With DFT-r2SCAN, we obtain for orthorhombic ordered Mg0.25Zn0.75O (space group No. 25) (uniaxially strained by +1.6% along [100], zero transverse strain) an E_strained − E_unstrained of 1.867 meV per atom and a longitudinal stress in uniaxial tension (+) or compression (−) of 3.519 GPa.
Measurements on C (Fd-3m) find a density of 3.52 g/cm³ (diamond, 300 K) and a = 3.567 Å (diamond, 298 K, natural specimen, X-ray diffraction). Calculations on diamond (C) with DFT-PBE yield a mass per unit volume of 3.497 g cm⁻³, a mean NN distance of 1.547 angstrom, a unit-cell parameter a of 3.573 angstrom and a ⟨d_NN⟩ (C site, 4-fold coordination) of 1.547 angstrom.
Experiment gives unstrained LiCuIn2Se4 (alloy, I-42d) a band gap of 1.5 eV. With DFT-HSE06, we obtain for LiCuIn2Se4 (space group I-4) (-3.6% biaxial strain in the (001) plane, other dimensions held) a calculated energy gap of 1.51 eV.
Calculations on monoclinic Fe3CoB4 (space group No. 6) with PET-OMat-S (machine-learned potential) yield a lowest optical phonon frequency at Γ (imaginary shown as negative) of 196.1 cm-1.
Calculations on tetragonal ordered Hf0.2Ti0.8N (space group No. 87) ((100) in-plane biaxial strain of -3%) with GFN1-xTB (tight binding) yield an E_strained − E_unstrained of 21.55 meV per atom and a direction-averaged in-plane stress σ_ip (positive for tension) of -13.76 GPa.
With MACE-MPA-0 (machine-learned potential), we obtain for trigonal MgHg2STe2 (space group No. 156) a lowest optical phonon frequency at Γ (imaginary shown as negative) of 21.50 cm-1.
Calculations on tetragonal Bi2FeAlO6 (space group No. 123) (at 8 gigapascals) with DFT-PBE yield a mean density of states in a window of roughly ±0.2 eV centred on E_F of 0.301 states/eV per atom and a spin polarization around the Fermi energy of -57.44 %.
With rev-vdW-DF2, we obtain for Ge2SbGaTe5 (space group P3m1) (-0.5% biaxial strain in the (0001) plane) a mean density of states in a window of roughly ±0.2 eV centred on E_F of 0.295 states/eV per atom, an E_strained − E_unstrained of 0.386 meV per atom and a direction-averaged in-plane stress σ_ip (positive for tension) of -0.358 GPa.
With AM05, we obtain for rhombohedral CdZrO3 (space group No. 161) ((10-10) in-plane biaxial strain of +1%) a calculated E_g^dir of 2.539 eV.
Calculations on rhombohedral ordered Si1.5Ge1.5N4 (space group No. 146) (uniaxially strained by +4.5% along [0001], zero transverse strain) with PBE+D3(BJ) (remark: doubtful) yield an orientationally averaged effective hole mass (harmonic average) of 1.377 m_0.
Calculations on trigonal AlB3N3P (space group No. 156) with r2SCAN+rVV10 yield an orientationally averaged effective hole mass (harmonic average) of 0.251 m_0.
Calculations on hexagonal CoSe (space group No. 194) (at 4 gigapascals) with vdW-DF-C09 yield a lowest optical phonon frequency at Γ (imaginary shown as negative) of 105.8 cm-1.